- Ir1 Rh1 Si2 Zn4 in P-6m2: PET-OMAD-S (machine-learned potential) V/N 14.4 Å^3/atom
- Au1 Pd1 in I41/amd: LDA (VWN) calculated band-gap energy 0.00 eV
- LiHgSeI in R3m: r2SCAN-L harmonic mean of the directional hole effective masses 0.165 m0
- MgP2O6 (magnesium metaphosphate) in P-31m: DFT-PBEsol static relative permittivity 8.9
- Cu2 In1 Ni1 in I-4m2, cell parameters taken from NiAgCu2: DFT-PBEsol D(E) averaged from about 0.2 eV below to about 0.2 eV above E_F 0.424 states/eV per atom, ⟨v_F⟩ 7.057 10⁵ m/s, max. atomic spin moment m_s 0.000 μB, directionally averaged bare plasma frequency 7.086 eV, ab-plane unscreened plasma frequency 6.572 eV, free-carrier plasma energy in the c direction 8.016 eV
- La2 Pt1 in I4/mcm, cell parameters taken from La2Ni: vdW-DF-cx D(E) averaged from about 0.2 eV below to about 0.2 eV above E_F 1.051 states/eV per atom
- Cd2 Mn1 Se3 in P63mc: DFT-HSE06 (remark: not the ground state) calculated band-gap energy 1.43 eV
- Ru2PtIn in I4/mmm: DFT-HSE06 (remark: doubtful: it includes the strain energy of another functional's geometry) E_f 0.10 eV per atom
- Ag3 Pt5 in Amm2: r2SCAN+rVV10+SOC E_f 0.06 eV per atom
- Rb3KBr4F4 in Amm2: DFT-HSE06 E_f -1.87 eV per atom
- NbSnS2Se2 in P-3m1: DFT (LDA) V/N 20.9 Å^3/atom
- Br1 Cl1 I2 K2 Mg1 in Immm: r2SCAN+D4 V/N 33.2 Å^3/atom
- Hg1 Se3 Te1 Zn3 in Pm: AM05 calculated minimum direct band gap 0.407 eV
- Ca1 K1 O4 Rb1 Sn1 in P2/m, (001) in-plane biaxial strain of +3%, no out-of-plane cell relaxation: DFT-PBEsol static relative permittivity 14.7
- Cd1 Cu2 Ge1 S2 Se2 in P1: SOGGA E_f -0.34 eV per atom
- Cd2 Pb2 S3 Te1 in Pm, uniaxial strain ∥ [010]: +4.5%, transverse dimensions constant: DFT-HSE06 calculated band-gap energy 1.73 eV
- Bi2 Hf1 Mg1 O6 in R3: DFT-PBEsol electron band mass 0.70 m0
- Pb2CoZnO2Se2 in P3m1: HISS (remark: not the ground state; without LO-TO splitting) highest Γ-point phonon frequency 593 cm⁻¹
- Be1 Cd1 S4 Zn2 in Amm2: DFT-r2SCAN E_f -0.93 eV per atom
- Cd1 Cl3 F1 K2 in Immm: r2SCAN+D3(BJ) V/N 25.5 Å^3/atom
- TeN2 in Fd-3m: DFT-PBEsol D(E) averaged from about 0.2 eV below to about 0.2 eV above E_F 0.646 states/eV per atom
- Co4 Fe3 Ge1 in P4/mmm, pressure: 2 GPa: DFT-PBEsol lowest Γ-point phonon frequency excluding acoustic modes (imaginary reported as negative) 130.7 cm⁻¹
- Cd1 Pb2 S1 Te2 in P-3m1: SCAN harmonic mean of the directional hole effective masses 0.655 m0
- Au in Fm-3m: DFT-r2SCAN V/N 17.5 Å^3/atom; vs experiment: volume 16.88 Å³/atom (293 K, diffraction)
- Ca2CuO3 (dicalcium cuprate) in Immm, -1% uniaxial strain parallel to [100]: mTASK D(E) averaged from about 0.2 eV below to about 0.2 eV above E_F 0.106 states/eV per atom
- Ga1 P1 Zr2 in R-3m: PET-MAD-S 1.6 (machine-learned potential) arithmetic mean of the Voigt and Reuss shear moduli 40.58 GPa, Hill-averaged Young's modulus 108.7 GPa, C11 176.8 GPa, C12 71.90 GPa, C13 105.0 GPa, C33 113.9 GPa
- Ga2Al2P3Sb in C2, at 1.5 GPa: DFT-HSE06 calculated minimum direct band gap 1.756 eV
- rock-salt lead(II) selenide in Fm-3m, uniaxial strain ∥ [111]: -3.6%, transverse dimensions constant: DFT (LDA) (remark: without LO-TO splitting) highest Γ-point phonon frequency 77 cm⁻¹; vs experiment: unstrained PbSe (NaCl type, Fm-3m): zone-centre TO phonon 44 cm⁻¹ (77 K)
- galena (lead(II) sulfide) in Fm-3m: DFT-PBEsol calculated minimum direct band gap 0.199 eV; vs experiment: smallest direct gap 0.41 eV (rocksalt, 300 K)
- Cr3 Ge1 in Pm-3m: DFT-PBEsol (remark: without LO-TO splitting) highest Γ-point phonon frequency 297 cm⁻¹
- Ba1 O8 P2 Ti1 in P-3m1: DFT-r2SCAN E_f -3.01 eV per atom
- stannite-type copper zinc tin sulfide, uniaxial strain ∥ [100]: +2.25%, transverse dimensions constant: DFT-HSE06 calculated minimum direct band gap 1.174 eV, strain energy 3.016 meV atom⁻¹, applied uniaxial stress (σ > 0 for tension) 2.115 GPa